With DFT-PBE, we obtain for ordered Zr0.25Ti0.75Si0.5Ge0.5 (space group Pmmm) (under 12 GPa pressure) a near-Fermi-level density of states (DOS, window half-width ≈ 0.2 eV) of 0.545 states/eV per atom.

With DFT-PBE, we obtain for Co2Pd (space group Immm) (+1.5% biaxial strain in the (001) plane) a near-Fermi-level density of states (DOS, window half-width ≈ 0.2 eV) of 1.145 states/eV per atom, a mean magnitude of the group velocity on the Fermi surface of 2.846 10⁵ m/s, a DOS spin polarization near EF of -76.57 % and a highest spin moment of any atom of 1.787 μB.

With DFT-PBE, we obtain for VAu2CS (space group P-6m2) (lattice parameters set to Tl2VCS values) a near-Fermi-level density of states (DOS, window half-width ≈ 0.2 eV) of 0.951 states/eV per atom.

Calculations on rocksalt CrN (space group Fm-3m) with DFT-PBEsol (remark: not the ground state) yield a near-Fermi-level density of states (DOS, window half-width ≈ 0.2 eV) of 1.162 states/eV per atom, a mean magnitude of the group velocity on the Fermi surface of 2.500 10⁵ m/s, a DOS spin polarization near EF of 55.76 %, an arithmetic mean of the Voigt and Reuss shear moduli of 97.50 GPa, a polycrystalline Young's modulus (Hill) of 251.8 GPa and an elastic stiffness constant C11 of 432.3 GPa. In the lab, CrN (Fm-3m) shows a Young's modulus of 400 GPa (298 K). In the lab, CrN (Fm-3m) shows a C11 of 540 GPa (film, X-ray diffraction strain analysis of a polycrystalline coating).

With DFT-r2SCAN, we obtain for AuSb2 (space group Fm-3m) a near-Fermi-level density of states (DOS, window half-width ≈ 0.2 eV) of 0.338 states/eV per atom and a mean magnitude of the group velocity on the Fermi surface of 11.25 10⁵ m/s.

With DFT-r2SCAN, we obtain for Zn2AuPd4Zr (space group R-3m) (under 2.5 GPa pressure) a near-Fermi-level density of states (DOS, window half-width ≈ 0.2 eV) of 0.515 states/eV per atom.

Calculations on BiNbBaNaO6 (space group F-43m) with DFT-PBE yield a near-Fermi-level density of states (DOS, window half-width ≈ 0.2 eV) of 0.183 states/eV per atom.

With LAK, we obtain for NbTaCN (space group P63mc) ((0001) plane strained biaxially by +0.8%) a near-Fermi-level density of states (DOS, window half-width ≈ 0.2 eV) of 0.270 states/eV per atom.

Calculations on orthorhombic PtSi (space group Pnma) ((001) plane strained biaxially by -4.5%) with MS2 yield a near-Fermi-level density of states (DOS, window half-width ≈ 0.2 eV) of 0.270 states/eV per atom.

Calculations on FeAgAsCl (space group R3m) (lattice parameters set to AgNiAsCl values) with DFT-PBEsol yield a near-Fermi-level density of states (DOS, window half-width ≈ 0.2 eV) of 0.680 states/eV per atom, a mean magnitude of the group velocity on the Fermi surface of 1.706 10⁵ m/s, a DOS spin polarization near EF of -84.22 % and a highest spin moment of any atom of 1.225 μB.

With revTPSS, we obtain for Si7C3 (space group R3m) a near-Fermi-level density of states (DOS, window half-width ≈ 0.2 eV) of 0.210 states/eV per atom.

Calculations on θ-TaN (space group P-6m2) (+0.5% biaxial strain in the (0001) plane) with DFT-PBEsol yield a near-Fermi-level density of states (DOS, window half-width ≈ 0.2 eV) of 0.036 states/eV per atom, an energy difference ΔE with respect to the unstrained lattice of 1.364 meV atom⁻¹ and an average in-plane stress (σxx + σyy)/2 (tensile > 0) of 4.073 GPa.

Calculations on HfMoC2 (space group R-3m) (on the lattice of TiMoC2) with DFT-PBE yield a near-Fermi-level density of states (DOS, window half-width ≈ 0.2 eV) of 0.286 states/eV per atom and a mean magnitude of the group velocity on the Fermi surface of 5.535 10⁵ m/s.

With r2SCAN+D3(BJ), we obtain for NbScSe2Te2 (space group P-6m2) a near-Fermi-level density of states (DOS, window half-width ≈ 0.2 eV) of 0.968 states/eV per atom.

With DFT-r2SCAN, we obtain for TaTiSi2 (space group P-6m2) a near-Fermi-level density of states (DOS, window half-width ≈ 0.2 eV) of 0.395 states/eV per atom and a mean magnitude of the group velocity on the Fermi surface of 7.025 10⁵ m/s.

With WC, we obtain for NbHfSr2O6 (space group P4/mmm) a near-Fermi-level density of states (DOS, window half-width ≈ 0.2 eV) of 0.220 states/eV per atom.